Calculated properties

We ran r2SCAN on CaCu2O8Pb2Tl2 (I4/mmm) and found that its net magnetic moment μ is 0.00 μB per atom.
We ran PBE on Cu2MnAl Heusler alloy (Fm-3m) and found that its atomic volume is 13.0 Å³/atom. Measurements on Cu2MnAl (Fm-3m) find a volume of 13.17 Å³/atom (diffraction).
We ran HSE06 on LiCaC2N (Cm) and found that its calculated direct gap E_g^dir is 3.49 eV.
We ran r2SCAN on ClF4RbRu (Ima2) and found that its theoretical density is 3.62 g/cc, its decomposition energy ΔE_d (compound minus competing phases) is 59 meV per atom and its cohesive energy E_c is 3.80 eV/atom.
When D022-Mn3Ga (I4/mmm) is calculated with r2SCAN, the calculated band gap is 0.00 eV. As measured, it has a band gap of 0 eV (tetragonal DO22, a metal, no gap).
We ran r2SCAN+rVV10 on mackinawite (iron(II) sulfide) (P4/nmm) and found that its calculated direct gap E_g^dir is 0.68 eV. Experiment gives FeS (P-62c) a band gap of 0.1 eV (p-type).
We ran r2SCAN+rVV10 on rock-salt lanthanum monotelluride (Fm-3m) and found that its formation energy per atom is -1.84 eV/atom. Measurements on it find a formation enthalpy of -279.2 kJ/mol (298 K, Knudsen effusion mass spectrometry).
When Tl2MnF5·H2O (Cmcm) is calculated with r2SCAN+U+rVV10, the formation energy per atom is -2.06 eV/atom.